{"formula": "CaMnGeO4", "sg": "Pnma", "case": "gap: HSE06, wavelength: 589, thickness: 500", "xc": "r²SCAN+U with independent particles and HSE06's gap", "polarization anisotropy of the absorption onset [eV]": 0.35, "α(589 nm) [per μm]": 0.00, "photovoltaic efficiency limit for an absorber thickness of 500 nm [%]": 0.2, "high-frequency dielectric constant ε∞ in the independent-particle approximation": 3.16, "νd": 39.4}
{"formula": "Lu2 Mo1 O6", "sg": "#15", "case": "gap: HSE06, wavelength: 589, thickness: 500", "xc": "r²SCAN with independent particles and HSE06's gap", "polarization anisotropy of the absorption onset [eV]": 0.06, "α(589 nm) [per μm]": 0.00, "photovoltaic efficiency limit for an absorber thickness of 500 nm [%]": 0.5, "high-frequency dielectric constant ε∞ in the independent-particle approximation": 4.72, "νd": 24.3}
{"formula": "CaMg2N2", "sg": "P-3m1", "case": "gap: HSE06, wavelength: 589, thickness: 500", "xc": "r²SCAN with independent particles and HSE06's gap", "polarization anisotropy of the absorption onset [eV]": 0.08, "α(589 nm) [per μm]": 0.00, "photovoltaic efficiency limit for an absorber thickness of 500 nm [%]": 2.2, "high-frequency dielectric constant ε∞ in the independent-particle approximation": 4.85, "νd": 15.1}
{"formula": "beta-GaS", "sg": "#194", "case": "gap: HSE06, wavelength: 589, thickness: 500", "observed": "electronic permittivity 6.54 (beta, hexagonal layered, single crystal, in the basal plane, 300 K, refractive index dispersion from transmission and reflection)", "xc": "r²SCAN+rVV10 with independent particles and HSE06's gap", "polarization anisotropy of the absorption onset [eV]": 0.87, "α(589 nm) [per μm]": 0.00, "photovoltaic efficiency limit for an absorber thickness of 500 nm [%]": 4.9, "high-frequency dielectric constant ε∞ in the independent-particle approximation": 6.21}
{"formula": "As12 Sn3 Sr14", "sg": "#146", "case": "gap: HSE06, wavelength: 589, thickness: 500", "xc": "r²SCAN with independent particles and HSE06's gap", "polarization anisotropy of the absorption onset [eV]": 0.02, "α(589 nm) [per μm]": 14.02, "photovoltaic efficiency limit for an absorber thickness of 500 nm [%]": 29.8, "high-frequency dielectric constant ε∞ in the independent-particle approximation": 9.37}
{"formula": "HoTa3O9", "sg": "P21/m", "case": "gap: HSE06, wavelength: 589, thickness: 500", "xc": "r²SCAN with independent particles and HSE06's gap", "polarization anisotropy of the absorption onset [eV]": 0.19, "α(589 nm) [per μm]": 0.00, "photovoltaic efficiency limit for an absorber thickness of 500 nm [%]": 0.0, "high-frequency dielectric constant ε∞ in the independent-particle approximation": 4.53, "νd": 30.5}
{"formula": "Hf1 S3 Sn1", "sg": "#62", "case": "gap: HSE06, wavelength: 589, thickness: 500", "xc": "r²SCAN+rVV10 with independent particles and HSE06's gap", "polarization anisotropy of the absorption onset [eV]": 0.66, "α(589 nm) [per μm]": 0.80, "photovoltaic efficiency limit for an absorber thickness of 500 nm [%]": 17.1, "high-frequency dielectric constant ε∞ in the independent-particle approximation": 8.22}
{"formula": "Ba1 Ge2 O5", "sg": "#64", "case": "gap: HSE06, wavelength: 589, thickness: 500", "xc": "r²SCAN with independent particles and HSE06's gap", "polarization anisotropy of the absorption onset [eV]": 0.65, "α(589 nm) [per μm]": 0.00, "photovoltaic efficiency limit for an absorber thickness of 500 nm [%]": 0.0, "high-frequency dielectric constant ε∞ in the independent-particle approximation": 3.57, "νd": 45.4}
{"formula": "MgFe2Ti2Sn(PO4)6", "sg": "R3", "case": "gap: HSE06, wavelength: 589, thickness: 500", "xc": "r²SCAN+U with independent particles and HSE06's gap", "polarization anisotropy of the absorption onset [eV]": 0.05, "α(589 nm) [per μm]": 0.00, "photovoltaic efficiency limit for an absorber thickness of 500 nm [%]": 7.8, "high-frequency dielectric constant ε∞ in the independent-particle approximation": 3.47}
{"formula": "hexagonal perovskite Ba₅Nb₄O₁₅", "case": "gap: HSE06, wavelength: 589, thickness: 500", "xc": "r²SCAN with independent particles and HSE06's gap", "polarization anisotropy of the absorption onset [eV]": 0.07, "α(589 nm) [per μm]": 0.00, "photovoltaic efficiency limit for an absorber thickness of 500 nm [%]": 0.0, "high-frequency dielectric constant ε∞ in the independent-particle approximation": 4.54, "νd": 27.6}
{"formula": "Ag2 Ge1 O3", "sg": "#19", "case": "gap: HSE06, wavelength: 589, thickness: 500", "xc": "r²SCAN with independent particles and HSE06's gap", "polarization anisotropy of the absorption onset [eV]": 0.48, "α(589 nm) [per μm]": 3.41, "photovoltaic efficiency limit for an absorber thickness of 500 nm [%]": 30.6, "high-frequency dielectric constant ε∞ in the independent-particle approximation": 4.80}
{"formula": "ZrSnO4", "sg": "Cmmm", "case": "gap: HSE06, wavelength: 589, thickness: 500", "xc": "r²SCAN with independent particles and HSE06's gap", "polarization anisotropy of the absorption onset [eV]": 1.03, "α(589 nm) [per μm]": 0.00, "photovoltaic efficiency limit for an absorber thickness of 500 nm [%]": 0.0, "high-frequency dielectric constant ε∞ in the independent-particle approximation": 3.97, "νd": 38.2}
{"formula": "Mg7HgZn8Si16As32", "sg": "I-4", "case": "gap: own, wavelength: 589, thickness: 500", "xc": "r²SCAN with independent particles and r²SCANh's gap", "polarization anisotropy of the absorption onset [eV]": 0.16, "α(589 nm) [per μm]": 0.61, "photovoltaic efficiency limit for an absorber thickness of 500 nm [%]": 17.5, "high-frequency dielectric constant ε∞ in the independent-particle approximation": 9.56}
{"formula": "Nd1 Se2 Tl1", "sg": "#166", "case": "gap: HSE06, wavelength: 589, thickness: 500", "xc": "r²SCAN with independent particles and HSE06's gap", "polarization anisotropy of the absorption onset [eV]": 0.14, "α(589 nm) [per μm]": 0.00, "photovoltaic efficiency limit for an absorber thickness of 500 nm [%]": 6.3, "high-frequency dielectric constant ε∞ in the independent-particle approximation": 7.38}
{"formula": "KLaS2", "sg": "R-3m", "case": "gap: HSE06, wavelength: 589, thickness: 500", "xc": "r²SCAN with independent particles and HSE06's gap", "polarization anisotropy of the absorption onset [eV]": 0.05, "α(589 nm) [per μm]": 0.00, "photovoltaic efficiency limit for an absorber thickness of 500 nm [%]": 0.2, "high-frequency dielectric constant ε∞ in the independent-particle approximation": 4.48, "νd": 15.1}
{"formula": "O6 V1 Y3", "sg": "#36", "case": "gap: HSE06, wavelength: 589, thickness: 500", "xc": "r²SCAN+U with independent particles and HSE06's gap", "polarization anisotropy of the absorption onset [eV]": 0.02, "α(589 nm) [per μm]": 0.00, "photovoltaic efficiency limit for an absorber thickness of 500 nm [%]": 3.2, "high-frequency dielectric constant ε∞ in the independent-particle approximation": 3.85, "νd": 26.0}
{"formula": "MnB2O4", "sg": "P21/c", "case": "gap: HSE06, wavelength: 589, thickness: 500", "xc": "r²SCAN+U with independent particles and HSE06's gap", "polarization anisotropy of the absorption onset [eV]": 0.05, "α(589 nm) [per μm]": 0.00, "photovoltaic efficiency limit for an absorber thickness of 500 nm [%]": 0.0, "high-frequency dielectric constant ε∞ in the independent-particle approximation": 3.09, "νd": 74.7}
{"formula": "Ga4V2O9", "sg": "C2/m", "case": "gap: HSE06, wavelength: 589, thickness: 500", "xc": "r²SCAN+U with independent particles and HSE06's gap", "polarization anisotropy of the absorption onset [eV]": 0.09, "α(589 nm) [per μm]": 0.00, "photovoltaic efficiency limit for an absorber thickness of 500 nm [%]": 1.8, "high-frequency dielectric constant ε∞ in the independent-particle approximation": 3.71, "νd": 33.9}
{"formula": "InO(OH)", "sg": "Pmn21", "case": "gap: HSE06, wavelength: 589, thickness: 500", "xc": "r²SCAN with independent particles and HSE06's gap", "polarization anisotropy of the absorption onset [eV]": 0.38, "α(589 nm) [per μm]": 0.00, "photovoltaic efficiency limit for an absorber thickness of 500 nm [%]": 0.7, "high-frequency dielectric constant ε∞ in the independent-particle approximation": 3.54, "νd": 31.7}
{"formula": "CuAu-ordered Ga₂AsP", "sg": "#115", "case": "gap: HSE06, wavelength: 589, thickness: 500", "xc": "r²SCAN with independent particles and HSE06's gap", "polarization anisotropy of the absorption onset [eV]": 0.03, "α(589 nm) [per μm]": 1.56, "photovoltaic efficiency limit for an absorber thickness of 500 nm [%]": 19.7, "high-frequency dielectric constant ε∞ in the independent-particle approximation": 9.67}
{"formula": "Ge1 Pt1 S1", "sg": "#29", "case": "gap: HSE06, wavelength: 589, thickness: 500", "xc": "r²SCAN with independent particles and HSE06's gap", "polarization anisotropy of the absorption onset [eV]": 0.00, "α(589 nm) [per μm]": 10.14, "photovoltaic efficiency limit for an absorber thickness of 500 nm [%]": 15.1, "high-frequency dielectric constant ε∞ in the independent-particle approximation": 14.77}
{"formula": "Cs1 O1 Tl1", "sg": "#12", "case": "gap: HSE06, wavelength: 589, thickness: 500", "xc": "r²SCAN with independent particles and HSE06's gap", "polarization anisotropy of the absorption onset [eV]": 0.34, "α(589 nm) [per μm]": 0.00, "photovoltaic efficiency limit for an absorber thickness of 500 nm [%]": 8.1, "high-frequency dielectric constant ε∞ in the independent-particle approximation": 4.72}
{"formula": "O9 Pr3 Re2", "sg": "#2", "case": "gap: HSE06, wavelength: 589, thickness: 500", "xc": "r²SCAN with independent particles and HSE06's gap", "polarization anisotropy of the absorption onset [eV]": 0.12, "α(589 nm) [per μm]": 2.42, "photovoltaic efficiency limit for an absorber thickness of 500 nm [%]": 27.1, "high-frequency dielectric constant ε∞ in the independent-particle approximation": 6.23}
{"formula": "Ba1 Cu1 S3 Y1", "sg": "#63", "case": "gap: HSE06, wavelength: 589, thickness: 500", "xc": "r²SCAN with independent particles and HSE06's gap", "polarization anisotropy of the absorption onset [eV]": 0.47, "α(589 nm) [per μm]": 0.00, "photovoltaic efficiency limit for an absorber thickness of 500 nm [%]": 5.8, "high-frequency dielectric constant ε∞ in the independent-particle approximation": 5.77}